Simulation summary

VReBr6 (space group P-31m) by r2SCAN+U => volume per atom 31 Å3/atom
ScAgSi (scandium silver silicide) (space group P6̄2m) by DFT-r2SCAN => volume per atom 18 Å3/atom
Ba₂ZrTiO₆ (barium zirconium titanium oxide) (space group Fm3̄m) by r2SCAN+U => volume per atom 14 Å3/atom
KBaSb (space group P63/mmc) by optB86b-vdW => volume per atom 38 Å3/atom
Sr3Ir2O9 (space group Cm) by DFT-r2SCAN => volume per atom 13 Å3/atom
CaLaFe₂O₆ (calcium lanthanum iron oxide) (space group P1̄) by DFT-r2SCAN => volume per atom 11 Å3/atom; vs observed: volume = 12.11 Å³/atom (diffraction)
Li3TeF (space group Pm-3m) by DFT-r2SCAN => volume per atom 15 Å3/atom
KAlSi₂S₆ (space group P1) by DFT-r2SCAN => volume per atom 23 Å3/atom
Rb3BiF6 (space group R-3) by DFT-r2SCAN => volume per atom 24 Å3/atom
VCr₄GeB₂ (space group I4/mcm) by DFT-r2SCAN => volume per atom 11 Å3/atom
Al₂CrVO₆ (aluminum chromium vanadium oxide) (space group R3) by r2SCAN+U => volume per atom 9 Å3/atom
Sc3Au4Zn2 (space group Amm2) by DFT-r2SCAN => volume per atom 18 Å3/atom
MnThN₂ (manganese thorium nitride) (space group P4/mmm) by DFT-r2SCAN => volume per atom 13 Å3/atom
Cs₂AgF₆ (cesium silver fluoride) (space group I4/mmm) by DFT-r2SCAN => volume per atom 21 Å3/atom
RhZn2 (space group Fddd) by DFT-r2SCAN => volume per atom 14 Å3/atom
Ni2Be9Si (space group R3m), no spin by DFT-r2SCAN => volume per atom 8 Å3/atom
Ba₁₁Gd₄O₁₇ (barium gadolinium oxide) (space group P1̄) by DFT-r2SCAN => volume per atom 20 Å3/atom
TiSe₂S (space group P2₁/m) by r2SCAN+rVV10 => volume per atom 21 Å3/atom
K₂AgF₆ (potassium silver fluoride) (space group I4/mmm) by DFT-r2SCAN => volume per atom 16 Å3/atom
La₂MnCrO₆ (lanthanum manganese chromium oxide) (space group P1̄) by DFT-r2SCAN => volume per atom 12 Å3/atom
NbO (niobium oxide) (space group Pm3̄m) by DFT-PBE => volume per atom 13 Å3/atom; vs observed: volume = 12.44 Å³/atom (diffraction)
Zn₂FeWO₆ (zinc iron tungsten oxide) (space group P1) by r2SCAN+U => volume per atom 11 Å3/atom
TbCrO₃ (terbium chromium oxide) (space group Pnma) by r2SCAN+U => volume per atom 11 Å3/atom
LiBF4 (space group I-42m) by r2SCAN+rVV10 => volume per atom 10 Å3/atom; vs observed: LiBF4 (P3121): volume = 12.67 Å³/atom (200 K, diffraction)